Computed values

With DFT-LDA, we obtain for orthorhombic Ag₂CdGeSe₂Te₂(110) surface (#42) (6.1 Å thick layer) (remark: doubtful: it includes the strain energy of another functional's geometry) a surface energy of 0.55 J/m2. With optB88-vdW, we obtain for a nitrogen-on-oxygen substitution (NO) in monoclinic SrLa₂AlO (#10) (1/6 substitution) a density of states within about 0.4 eV of the Fermi level of 0.561 states/eV per atom. With DFT (PBEsol), we obtain for orthorhombic TaW₃Mo₈(001) surface (#71) (14.2 Å thick layer) a density of states within about 0.2 eV of the Fermi level of 0.787 states/eV per atom. With DFT (PBEsol), we obtain for tetragonal MnPd₈(110) surface (#139) (11.6 Å thick layer) a surface energy of 1.85 J/m2. Calculations on monoclinic ordered Hf₂.₅Zr₀.₅Fe₄In (#12) with PET-OMat-S (machine-learned potential) yield a shear modulus (Hill average) of 83.33 GPa, a Young's modulus (Hill average) of 212.7 GPa, a highest zone-centre vibration of the computed cell of 245.4 cm⁻¹, an energy of mixing from Hf3Fe4In and Zr3Fe4In in the R-3m structure of 5.932 meV/atom, a Poisson's ratio (Hill average) of 0.277 and a longitudinal speed of sound in a polycrystal of 4.886 km/s. With DFT (r2SCAN), we obtain for a phosphorus-on-tellurium substitution (PTe) (next to 3 Cr and 1 Mn) in rhombohedral Cr₃Mn₃Te₈ (#166) (1/16 substitution) a substitution energy of 0.85 eV. Calculations on cubic TiAu₂Al(110) surface (#225) (6.8 Å thick layer) with DFT (r2SCAN) yield a mean distance to the nearest neighbour of 2.731 Å, a distance between the film's outermost nuclei of 4.492 Å and a shortest distance between two atoms of 2.712 Å. With DFT (r2SCAN), we obtain for tetragonal Zr₄PtSi(101) surface (#124) (4.2 Å thick layer) a density of states within about 0.2 eV of the Fermi level of 1.164 states/eV per atom. Calculations on triclinic ordered VNi₄Al₀.₅Ga₀.₅ (#2) with DFT (r2SCAN) yield a bulk modulus of 211 GPa. With OFR2, we obtain for Zr2IrZn (P21/m) (remark: doubtful: it includes the strain energy of another functional's geometry) a formation energy of -0.66 eV/atom. Calculations on triclinic Bi₃Sb₃Se₄S₂Te₃ (#1) with PET-OMat-S+D3(BJ) (machine-learned potential) yield a formation energy of -0.26 eV/atom. With hybrid DFT (HSE06), we obtain for CaSnO3 (Pnma) a volume of 12.3 Å³/atom. Experiment gives it a volume of 12.42 Å³/atom (diffraction). Calculations on tetragonal Nb₃Au(110) surface (#123) (11.9 Å thick layer) with hybrid DFT (HSE06) yield a computed band gap of 0.00 eV. In the lab, bulk Nb3Au (A15, Pm-3n) shows a band gap of 0 eV (a metal, no gap). Calculations on monoclinic AuBS₂ (#4) with DFT (r2SCAN) yield a formation energy of -0.19 eV/atom. With DFT (PBEsol), we obtain for a neutral cadmium vacancy (VCd) (site 4 of 6) in trigonal Cd₆STe₅ (#156) (36 atoms per supercell, pure elements as reference) a formation energy of 2.34 eV. Calculations on cubic Laves phase NbCr₂ with vdW-DF-cx yield a density of states within about 0.4 eV of the Fermi level of 1.158 states/eV per atom. With HSEsol, we obtain for monoclinic MgAu₅Ag₂ (#12) a density of states within about 0.4 eV of the Fermi level of 0.233 states/eV per atom. With MACE-MPA-0 (machine-learned potential), we obtain for orthorhombic Cu₂SiSSe₂ (#36) a bulk modulus of 65 GPa. Calculations on the (110) surface of Y3ScAg2 (P4/mmm) (10.1 Å film) with DFT (PBEsol) yield a density of states within about 0.2 eV of the Fermi level of 1.151 states/eV per atom. Calculations on a neutral yttrium vacancy (VY) (next to 1 C, 1 N and 4 O) in tetragonal Y₄CNO₂ (#139) (32 atoms per supercell, pure elements as reference) with DFT-LDA (remark: doubtful: it includes the strain energy of another functional's geometry) yield a formation energy of 3.51 eV. With HISS, we obtain for the (010) surface of Mg3S2Se (Cc) (12.2 Å film) an electron affinity of 2.86 eV. With v2-sregTM, we obtain for tetragonal TiWN(110) surface (#109) (4.5 Å thick layer) a work function of 3.86 eV. With DFT (PBEsol), we obtain for Fe3Co2Pd4Ni3 (Pmm2) a density of states within about 0.4 eV of the Fermi level of 0.808 states/eV per atom, a spin polarisation near the Fermi level of -55.68 % and a largest spin moment on one atom of 3.083 μB. Calculations on hexagonal CaZnIn(101̄0) surface (#189) (12.6 Å thick layer) with DFT (PBEsol) yield a work function of 3.11 eV. Calculations on a (010)-oriented film of TiCoAl₄ (around 10 Å in thickness, indices relative to the ordered structure's axes, outermost Al exchanged for Ge) with DFT (r2SCAN) yield a density of states within about 0.2 eV of the Fermi level of 0.537 states/eV per atom. Calculations on orthorhombic ordered MgSn₀.₅Si₀.₅N₂ (#17) with hybrid DFT (HSE06) yield a computed widest gap near the Fermi level of 3.300 eV and a computed gap between filled and empty levels of 3.300 eV. Calculations on Zr substituting for La in LaYSbBi (R3m) (14.3% Zr) with DFT (r2SCAN) yield a lattice constant a of 4.517 Å, a lattice constant c of 22.07 Å, a mean distance from the doped site to its 6 nearest neighbours of 3.079 Å and a change in volume per atom of -2.628 %. With BEEF-vdW, we obtain for a neutral indium-on-gallium antisite defect (InGa) in tetragonal ordered ScIn₀.₈Ga₀.₂ (#123) (40-site supercell) a density of states within about 0.4 eV of the Fermi level of 0.871 states/eV per atom. With rVV10, we obtain for monoclinic ordered Hf₀.₅Zr₀.₅S₂ (#15) a computed band gap of 0.87 eV. Calculations on orthorhombic ordered In₀.₈Al₀.₂P₀.₆As₀.₄ (#44) with DFT (r2SCAN) yield a lattice constant a of 4.160 Å, a lattice constant b of 20.88 Å and a lattice constant c of 5.900 Å. Calculations on a nanosheet of monoclinic Bi₂In₂Sb₂Te₉ (#8) (2L) with rVV10 (remark: doubtful) yield an ionization energy of 5.25 eV. Calculations on the neutral hydrogen interstitial (Hᵢ) in tetragonal Zr₃ZnIn₂ (#123) (24-site supercell) with HSE12s yield a density of states within about 0.4 eV of the Fermi level of 0.557 states/eV per atom.